{"compound": "rutile GeO2", "space_group": "P4_2/mnm, no. 136", "system": "(100) surface, 8.9 Å film", "method": "WC", "computed minimum direct band gap [eV]": 1.874, "measured": "bulk GeO2 (rutile, P42/mnm): band gap 4.68 eV"}
{"compound": "ZrO2", "space_group": "Pca2_1, no. 29", "system": "(100) surface, 8.0 Å film", "method": "GLLB-SC", "computed minimum direct band gap [eV]": 6.964, "measured": "bulk ZrO2 (monoclinic, P21/c): smallest direct gap 5.3 eV (electron energy loss spectroscopy)"}
{"compound": "ordered Sc0.5Al0.5N", "space_group": "P3m1, no. 156", "system": "(11-20) surface, 10.0 Å film", "method": "WC", "computed minimum direct band gap [eV]": 2.246}
{"compound": "rock-salt SrO", "space_group": "Fm-3m", "system": "(001) surface, 15.4 Å film", "method": "PBEsol", "computed minimum direct band gap [eV]": 2.588, "measured": "bulk SrO (NaCl structure, Fm-3m): smallest direct gap 5.79 eV (2 K, at X)"}
{"compound": "GeSiN2O", "space_group": "Cm, no. 8", "system": "(010) surface, 6.0 Å film", "method": "PBE", "computed minimum direct band gap [eV]": 1.780}
{"compound": "Bi3SbS2Te4", "space_group": "Cm, no. 8", "system": "(010) surface, 6.3 Å film", "method": "PBE+D4", "computed minimum direct band gap [eV]": 0.603}
{"compound": "ordered Sn0.5Si0.5O2", "space_group": "Pmn2_1, no. 31", "system": "(100) surface, 6.0 Å film", "method": "HSE06+D3(BJ)", "remark": "doubtful: the cells may differ in a second way, such as a distortion that only some of them made, so their differences needn't come from the stated change", "computed minimum direct band gap [eV]": 2.853}
{"compound": "vacancy-ordered double perovskite Rb2SnBr6", "system": "(111) surface, 6.1 Å film", "method": "PBEsol", "computed minimum direct band gap [eV]": 1.684}